Computed values

C14H8S2 (space group P2_1/c)
functional: r2SCAN+D4
ΔHf: -0.01 eV atom⁻¹

Ga2Ru (space group P4/mmm)
functional: r2SCAN-L
ΔHf: -0.31 eV atom⁻¹
experiment: Ga2Ru (Fddd): formation enthalpy = -123 kJ/mol (powder, high-temperature direct synthesis calorimetry)

BiInLiCs (space group R3m)
functional: LDA
ΔHf: -0.37 eV atom⁻¹

NiV8 (space group I4/mmm)
functional: LDA
remark: doubtful: it includes the strain energy of another functional's geometry
ΔHf: -0.05 eV atom⁻¹

InNi2 (space group P-3m1)
functional: PET-OMat-S (machine-learned potential)
ΔHf: -0.04 eV atom⁻¹

Al4Pt5Mg (space group P4/mmm)
functional: r2SCAN-L
ΔHf: -0.91 eV atom⁻¹

TaCo (space group Cmcm)
functional: HSE
ΔHf: 0.02 eV atom⁻¹

ZrNiO3 (space group R-3)
functional: GAM
remark: doubtful: it includes the strain energy of another functional's geometry
ΔHf: -1.82 eV atom⁻¹